Computed values

Formula	Symmetry	Case	observed	Method	Remark	Result
tungstia	Pbcn	-3% (001) biaxial strain, out-of-plane dimension fixed	unstrained WO3 (P21/c): smallest direct gap = 3.5 eV (direct optical gap, photoelectrochemical)	HSEsol	-	calculated direct band gap 2.995 eV; mh* (harmonic average over directions) 1.656 m₀
Li4SrCS	P-6m2	-	-	DFT-PBEsol	-	average volume per atom 17.3 Å³/atom
sodium tetraselenophosphate	Pmn21	-	-	r2SCAN+D3(BJ)	-	calculated direct band gap 2.363 eV
VPt4SSe9	P3m1	-	-	MS1	-	calculated energy band gap 0.00 eV
Ga3AlPAs3	P3m1	(10-10) in-plane biaxial strain of +2%	-	DFT-PBEsol	-	calculated energy band gap 0.58 eV
RuRh4Ni5	P3m1	(0001) in-plane biaxial strain of +1.5%	-	DFT-PBEsol	-	magnetic moment 0.37 Bohr magnetons per atom
GaAl7P2As6	Pm	-	-	DFT-r2SCAN	-	average volume per atom 22.2 Å³/atom
Sc6In2ON	P4/mmm	-	-	DFT (LDA)	-	mean density of states in a window of roughly ±0.2 eV centred on EF 0.569 states/eV per atom
YSc4Mn5	P4/mmm	-	-	DFT-PBEsol	-	formation energy 0.18 eV/atom
Fe2Ir4Pt3	C2/m	-	-	PET-OMat-S (machine-learned potential)	not the ground state	lowest zone-center optical phonon frequency (negative if imaginary) 83.18 1/cm
D019 Fe3Ga	-	(0001) in-plane biaxial strain of -3%	-	DFT-PBEsol	-	magnetic moment 1.48 Bohr magnetons per atom
Cs3NbO4	I-42m	-	-	SevenNet-l3i5 (machine-learned potential)	without LO-TO splitting	highest phonon wavenumber at q = 0 (without LO–TO splitting) 766 1/cm
Hf2InN	R-3m	+2% uniaxial deformation along [11-20], cell otherwise fixed	-	MS1	doubtful	mean carrier speed at the Fermi energy 4.541 10⁵ m/s
Mg4SeSTe2	Ama2	-	-	PET-MAD-S 1.6 (machine-learned potential)	-	VRH shear modulus G 15.80 GPa; modulus of elasticity (Hill average) 42.19 GPa; highest phonon frequency at q = 0 for the cell used in the calculation 317.0 1/cm; energy relative to the I-4 ordering 21.14 meV/atom; Poisson's ratio (Hill) 0.336; longitudinal wave velocity of the polycrystalline aggregate 4.369 km/s
Ba4CoCuSi6	Fmm2	-	-	SevenNet-0 (machine-learned potential)	-	average volume per atom 25.1 Å³/atom
Ta6WMo	I4/mmm	+1% (110) biaxial strain, out-of-plane dimension fixed	-	DFT-r2SCAN	-	mean distance to the closest neighbouring atom 2.826 Å; shortest Mo nearest-neighbour distance 2.808 Å; largest Mo–ligand distance in the first coordination shell 2.808 Å
Mo3Pt2NiSi3	P3m1	-	-	PET-OMat-S (machine-learned potential)	-	elastic constant C44 42.74 GPa; Poisson's ratio (Hill) 0.459; longitudinal wave velocity of the polycrystalline aggregate 4.487 km/s; vt (polycrystal) 1.232 km/s; Debye temperature from elastic wave velocities 164.4 K
Y4PtAl3	Pmm2	-	-	DFT (LDA)	doubtful: it includes the strain energy of another functional's geometry	formation energy -0.62 eV/atom
C14H8O2	P21/c	-	-	mBEEF	-	calculated energy band gap 2.95 eV
Ba2Mg4PbSn3	P-4m2	-	-	PBEsol+D3(BJ)	-	calculated energy band gap 0.00 eV
PbCd2SnSe4	C2	-	-	r2SCAN-L	doubtful: it includes the strain energy of another functional's geometry	energy relative to the Pmmm ordering -25.62 meV/atom
VNi7	Fm-3m	+3% biaxial strain in the (001) plane	-	DFT-PBEsol	-	average volume per atom 10.8 Å³/atom
In2Al5Sb6As	R3m	-4.5% (0001) biaxial strain, out-of-plane dimension fixed	-	PBEsol0	-	calculated direct band gap 1.452 eV
vanadium(II) oxide	P63mc	-	VO (Fm-3m): volume = 8.74 Å³/atom (diffraction)	DFT-r2SCAN	-	average volume per atom 10.1 Å³/atom